Calculated properties

tetragonal Fe2 Ge1 Si1 (space group P4/mmm) | r2SCAN meta-GGA | bulk modulus: 236 GPa
tetragonal Al2 Sc1 Zr9 (space group P4/mmm) | r2SCAN meta-GGA | bulk modulus: 94 GPa
ZrSiTe (space group P4/nmm) | r²SCAN+rVV10 | bulk modulus: 53 GPa; vs observed: bulk modulus 40.9 GPa (single crystal, high-pressure single-crystal X-ray diffraction)
NiSiO3 (space group R-3) | r²SCAN+U+rVV10 | bulk modulus: 247 GPa
arsenopyrite-type FeSbS | r²SCAN+rVV10 | bulk modulus: 134 GPa
orthorhombic Au3 Ge1 La4 (space group Pmm2) | r2SCAN meta-GGA | bulk modulus: 67 GPa
orthorhombic PtSi (space group Pnma) | r2SCAN meta-GGA | bulk modulus: 188 GPa
orthorhombic Ir1 Ni1 P1 (space group Pnma) | r2SCAN meta-GGA | bulk modulus: 136 GPa
tetragonal Ag1 Pm1 Sb2 (space group P4/nmm) | r²SCAN+rVV10 | bulk modulus: 73 GPa
InGaTeSe (space group P-6m2) | r²SCAN+rVV10 | bulk modulus: 27 GPa
Sc6Sn2O (space group Fm-3m) | r2SCAN meta-GGA | bulk modulus: 85 GPa
monoclinic As23 Ir8 Mn1 (space group Pm) | r2SCAN meta-GGA | bulk modulus: 138 GPa
cubic Al1 In3 P4 (space group P-43m) | r²SCAN+rVV10 | bulk modulus: 76 GPa
rhombohedral Bi3 In3 S8 (space group R-3m) | r²SCAN+rVV10 | bulk modulus: 61 GPa
tetragonal Ga2 Se1 Si1 (space group I-42d) | r2SCAN meta-GGA | bulk modulus: 64 GPa
monoclinic Ca3 O6 Ru1 (space group P2_1/c) | r2SCAN meta-GGA | bulk modulus: 130 GPa
Sc12Cu5Sn (space group Immm) | r2SCAN meta-GGA | bulk modulus: 75 GPa
monoclinic Mg3 Se1 Te2 (space group Cc) | r²SCAN+rVV10 | bulk modulus: 42 GPa
cubic Ni7 Si16 V1 (space group Fm-3m) | r2SCAN meta-GGA | bulk modulus: 154 GPa
Pt2Si2Sb (space group P63/mmc) | r2SCAN meta-GGA | bulk modulus: 142 GPa
orthorhombic Li1 O4 Rb2 V1 (space group Cmc2_1) | r2SCAN meta-GGA | bulk modulus: 38 GPa
cubic Mg1 O1 Y3 (space group Pm-3m) | r2SCAN meta-GGA | bulk modulus: 74 GPa
B2 LiAg | r2SCAN meta-GGA | bulk modulus: 46 GPa
NaPd6Si4 (space group P-6m2) | r2SCAN meta-GGA | bulk modulus: 155 GPa
Hf6BeSb2 (space group P-62m) | DFT (PBEsol) | bulk modulus: 129 GPa
hexagonal Au1 Ba1 Pt1 (space group P-6m2) | r2SCAN meta-GGA | bulk modulus: 66 GPa
tetragonal Ba2 Ge1 In7 (space group P-4m2) | r2SCAN meta-GGA | bulk modulus: 41 GPa
thiospinel CuIr2S4 (space group Fd-3m) | r²SCAN+rVV10 | bulk modulus: 131 GPa
rhombohedral Co8 Fe3 Ga4 Hf1 (space group R-3m) | r2SCAN meta-GGA | bulk modulus: 193 GPa
orthorhombic Er1 N4 Ta2 (space group Pnma) | r2SCAN meta-GGA | bulk modulus: 248 GPa
trigonal Ba3 Ca1 Ir2 O9 (space group P-3m1) | r2SCAN meta-GGA | bulk modulus: 142 GPa
orthorhombic Nb13 W3 (space group Amm2) | r2SCAN meta-GGA | bulk modulus: 194 GPa